Simulation summary

r2SCAN gives MgBe3Se4 (P-43m) a hole mass (harmonic mean over directions) of 0.457 m_e, a shear modulus (Hill average) of 37.64 GPa, a Young's modulus (Hill average) of 95.94 GPa, an elastic constant C11 of 107.4 GPa and an elastic constant C12 of 52.61 GPa.
HSE06 predicts that EuNiGa6 (P4/mmm) has a calculated band gap of 0.00 eV.
In experiments on RbNdS2 (R-3m), the volume is 29.06 Å³/atom (293 K, diffraction). PBEsol predicts that RbNdS2 (R-3m) has a volume of 28.0 Å³ per atom.
PBEsol predicts that SrCa4Ag5 (P4/mmm) has a density of states within about 0.2 eV of the Fermi level of 0.689 states/eV per atom.
r²SCAN+D3(BJ) predicts that Ti2AsPSe8 (C2/m) ((001) in-plane biaxial strain of -2.4%) has a density of states within about 0.4 eV of the Fermi level of 0.328 states/eV per atom, an energy relative to the unstrained cell of 6.694 meV/atom and a mean in-plane stress, positive in tension of -2.087 GPa.
r2SCAN predicts that TaMoCo6 (I4mm) has a reflectance at 589 nm of 66.55 %, a refractive index at 589 nm of 4.849, an extinction coefficient at 589 nm of 4.876, a refractive index at 193 nm of 1.065 and an extinction coefficient at 193 nm of 2.418.
PBEsol predicts that Ca2MnS3 (C2/m) (pressurized to 2 GPa) has a largest spin moment on one atom of 4.181 μB.
PET-OMat-S (machine-learned potential) gives W2IrCo2Si4 (P3m1) a bulk modulus of 184 GPa.
LAK predicts that LaCo2B2 (I4/mmm) has a density of states within about 0.2 eV of the Fermi level of 0.402 states/eV per atom.
HSE06 predicts that TiCo3 (Fm-3m) (remark: doubtful: it includes the strain energy of another functional's geometry) has a formation energy of -0.32 eV per atom.
PET-OMat-S (machine-learned potential) gives Li2NiIn (F-43m) a lowest optical phonon at the zone centre (negative if imaginary) of 153.7 cm⁻¹.
PBEsol gives Cr7Ir (P4/mmm) (remark: doubtful; without LO-TO splitting) a highest zone-center phonon of 330 cm⁻¹.
r2SCAN predicts that WAlO4 (C2/m) has a volume of 10.1 Å³ per atom.
TASK gives Fe5Al (C2/m) (ferromagnetic) a calculated band gap of 0.00 eV.
PBEsol+SOC predicts that GdGa2 (P6/mmm) (+3% uniaxial strain parallel to [1-100]) has a density of states within about 0.2 eV of the Fermi level of 0.597 states/eV per atom, a largest spin moment on one atom of 6.803 μB and a largest orbital moment on one atom, in size of 0.040 μB.
PBEsol predicts that Sn2Si4C3Ge3 (Pmm2) ((010) in-plane biaxial strain of -1%) has a density of states within about 0.4 eV of the Fermi level of 0.084 states/eV per atom, an energy relative to the unstrained cell of 2.231 meV/atom and a mean in-plane stress, positive in tension of -1.946 GPa.
AM05 predicts that Ti6C5S (C2/m) has a density of states within about 0.4 eV of the Fermi level of 0.303 states/eV per atom.
HSE06 gives CdHfF6 (P4/mmm) (P4/mmm order with 33% unlike pairs) a calculated band gap of 1.36 eV.
r²SCAN+D3(BJ)-ATM gives SrGaAlS4 (P4/nbm) an electron effective mass of 0.39 electron masses.
optB88-vdW gives Cs2RbIrF6 (I4/m) (remark: doubtful: it includes the strain energy of another functional's geometry) a formation energy of -2.70 eV per atom.
LDA gives Au2HfSSe2 (C2/m) (remark: doubtful: it includes the strain energy of another functional's geometry) a formation energy of -0.53 eV per atom.
PET-OMat-S (machine-learned potential) gives MnFe2Si (P42/mmc) a formation energy of -0.27 eV per atom.
HISS gives C4H4S2 (P21) (remark: doubtful) a hole mass (harmonic mean over directions) of 3.288 m_e.
Experiment gives PbZr0.5Ti0.5O3 (alloy, P4mm) a refractive index of 2.54 (film, ellipsometry at 633 nm). Experiment gives PbZr0.5Ti0.5O3 (perovskite, P4mm) an electronic permittivity of 5.64 (film, spectroscopic ellipsometry). PBEsol predicts that Pb2ZrTiO6 (Pmm2) ((001) in-plane biaxial strain of -0.75%) has a lowest optical phonon at the zone centre (negative if imaginary) of 44.00 cm⁻¹, a mean electronic relative permittivity of 6.499 and a long-wavelength refractive index (mean over directions) of 2.549.